crystal	space group	system	theory	remark	result	measured
Ga2Al2N3Sb	P3m1	-	SCAN	-	mean density of states in a window of roughly ±0.2 eV centred on EF 0.155 states/eV per atom	-
413 MAX phase Ti4AlN3	-	-	PET-MAD-S 1.6+D3(BJ) (machine-learned potential)	-	V/N 11.1 Å³ per atom	volume 11.33 Å³/atom (diffraction)
CSi3	No. 160	-	PBE	-	a 3.405 Å; c 17.76 Å; ρ 2.690 g/cm3; mean nearest-neighbour distance 2.034 Å; shortest Si–neighbor distance in the first coordination shell 1.923 Å; distance from Si to its farthest first-shell neighbor 2.353 Å	-
ordered Ge0.125Si0.875	No. 121	(001)-plane biaxial strain: -0.5%	SevenNet-0 (machine-learned potential)	-	energy difference ΔE with respect to the unstrained lattice 0.482 meV per atom; average in-plane stress (tensile positive) -0.742 GPa	-
Ba2TiSi2O8	P4bm	+3% biaxial strain in the (001) plane	r2SCAN	-	directional harmonic mean hole mass ⟨1/mh*⟩⁻¹ 2.637 m_0; energy difference ΔE with respect to the unstrained lattice 18.27 meV per atom; average in-plane stress (tensile positive) 6.773 GPa	-
VO2(R)	-	-	PBE+U	-	V/N 10.2 Å³ per atom	volume 9.77 Å³/atom (diffraction)
SrRuO3	No. 74	-	HSEsol	-	max. atomic spin moment ms 1.168 Bohr magnetons	SrRuO3 (Pnma): ordered moment 1.4 μB (for Ru, neutron powder diffraction)
ordered Sn0.25Si0.75O2	No. 5	-	PBE	-	lowest q = 0 optical phonon frequency ν_opt (minus sign if imaginary) 69.07 cm⁻¹; relative permittivity εr (electronic contribution, averaged over directions) 2.469; directionally averaged long-wavelength refractive index 1.571	-
famatinite-type Cu3SbSe4	-	-	PET-OMAD-S (machine-learned potential)	-	V/N 22.1 Å³ per atom	volume 22.59 Å³/atom (diffraction)
Cd2SSe	P4/mmm	-	revPBE	doubtful	mean density of states in a window of roughly ±0.2 eV centred on EF 0.081 states/eV per atom	-
ordered Ge0.25Si0.75	No. 156	-	LDA	-	modulus of rigidity (Hill average) 63.29 GPa; VRH-averaged elastic modulus E 154.3 GPa; elastic stiffness constant C11 186.6 GPa; elastic stiffness constant C12 51.03 GPa; elastic stiffness constant C13 33.43 GPa	-
YTaC2	R-3m	-	PET-MAD-S 1.6 (machine-learned potential)	-	formation energy from the elements -0.63 eV/atom	-
ZrSi5N8	No. 82	+0.8% [100] uniaxial strain	PET-OMAD-S (machine-learned potential)	-	V/N 10.5 Å³ per atom	-
RbAgGeF6	P3m1	+0.8% uniaxial strain along [0001]	PBE	-	a 5.763 Å; c 5.396 Å; ρ 4.066 g/cm3; mean nearest-neighbour distance 2.031 Å; shortest Ge–neighbor distance in the first coordination shell 1.831 Å; distance from Ge to its farthest first-shell neighbor 1.845 Å	-
Ag3CdNiSe4	No. 215	+1% [001] uniaxial strain	LDA	-	net magnetization 0.04 μB/atom	-
YAgGe	No. 189	-3% [11-20] uniaxial strain	r2SCAN	-	mean transverse strain ε_trans 0.799 %	-